First-principles data

Hf$_2$MoO$_5$ in P$\bar{1}$ by r2SCAN → shear modulus 49 GPa, Young's modulus 133 GPa
MnGeO$_2$(BO$_3$) in P$\bar{1}$ by r²SCAN+U → formation energy -2.16 eV/atom
TaV3Al12 in P42/mnm by PBEsol → shear modulus 105.4 GPa, Young's modulus 249 GPa
AgSbTeSe in P3m1 by r²SCAN+rVV10 → formation energy -0.13 eV/atom
MgTa2N4 in Cm by r2SCAN → net magnetic moment 0.00 μB/atom
Y$_2$CoTi$_2$N$_5$ in C2/m by r2SCAN → formation energy -1.43 eV/atom
CoNi$_6$Ga in P$\bar{6}$m2 by PBEsol → largest atomic moment 1.75 μB, magnetisation 0.57 T, size of the spin polarisation at Fermi level 65 %, lead of parallel spins over the best other order 6 meV per magnetic atom
Ti$_8$C in Fm$\bar{3}$m by r2SCAN → density 4.54 g/cm³, energy above competing phases 96 meV/atom, cohesive energy 5.16 eV/atom, states at Fermi level 0.72 per eV per atom
SnGe$_2$ in C2/m by r2SCAN → formation energy 0.03 eV/atom
LiTl3Lu2Cd3Zn3Mn2S13 in P3m1 by HSE06 → computed least direct gap 2.11 eV
MnPo$_2$ in Pa$\bar{3}$ by r²SCAN+rVV10 → computed band gap 0.00 eV
BaCdSbCl in P4/nmm by r2SCAN → volume 30.6 Å³/atom
CuTaWO$_6$ in P$\bar{4}$2$_1$m by r²SCANh → formation energy -2.27 eV/atom
Hf$_2$MoMn$_3$ in P6$_3$/mmc by r2SCAN → formation energy -0.15 eV/atom
Hf$_2$Ni$_9$Ge in P4/mmm by r2SCAN → net magnetic moment 0.00 μB/atom
Re$_3$FeIr$_2$ in P$\bar{6}$m2 by r2SCAN → shear modulus 175 GPa, Young's modulus 447 GPa
Bi$_2$CrMoO$_6$ in R3 by r2SCAN → largest atomic moment 2.43 μB, magnetisation 0.00 T, lead of parallel spins over the best other order -22 meV per magnetic atom
InAlTe3 in Cc by HSE06 → computed band gap 1.60 eV
Ti$_4$MoNi$_3$ in Pmm2 by r2SCAN → net magnetic moment 0.00 μB/atom
CdIn$_2$SnAs$_4$(211) surface in I$\bar{4}$2m by r²SCAN+rVV10 → surface energy 0.76 J/m2
V$_2$Al$_5$C$_5$ in P6$_3$/mmc, double counting: fixed, bands: r2scan, kelvin: 600 by r²SCAN+DMFT at 600 K with a fixed double counting, paramagnetic → largest instantaneous local moment along one axis by DMFT 2.31 μB
InSe(310) surface in I4/m by r²SCAN+rVV10 → surface energy 0.55 J/m2
Ca$_2$YFe$_4$Cu$_2$Ge$_6$ in I4/mmm by r2SCAN (remark: the magnetic order is undecided) → largest atomic moment 2.78 μB, magnetisation 0.48 T, size of the spin polarisation at Fermi level 26 %, lead of parallel spins over the best other order 1 meV per magnetic atom
NiSb$_3$O$_6$ in P$\bar{3}$ by r²SCAN+U+rVV10 → net magnetic moment 0.00 μB/atom
Co$_2$Rh$_4$Be$_3$Al$_2$ in I4mm by r2SCAN → shear modulus 113 GPa, Young's modulus 287 GPa
Ta$_7$Si in P6$_3$/mmc by r2SCAN → net magnetic moment 0.00 μB/atom
ZrTaMn$_3$Ni in R3m by r2SCAN → volume 15.1 Å³/atom
BiFe2SbO6 in Cmc21 by r²SCAN+U → density 6.57 g/cm³, energy above competing phases 53 meV/atom
Co$_2$NiPt in Ama2 by r²SCAN+DMFT at 600 K with a fixed double counting, paramagnetic → paramagnet's gap by DMFT 0.0 eV, largest instantaneous local moment along one axis by DMFT 1.65 μB, paramagnet's largest lasting local moment along one axis by DMFT 0.90 μB
CuWNO6 in P-1 by r²SCAN+rVV10 → density 5.60 g/cm³, energy above competing phases 38 meV/atom, cohesive energy 5.10 eV/atom
SrMgIn$_2$O$_5$ in P2$_1$/m by r2SCAN → volume 12.9 Å³/atom
SiP$_2$O$_7$ in R$\bar{3}$ by r2SCAN → volume 11.6 Å³/atom; vs expt.: SiP2O7 (P21/c): volume 11.01 Å³/atom (diffraction)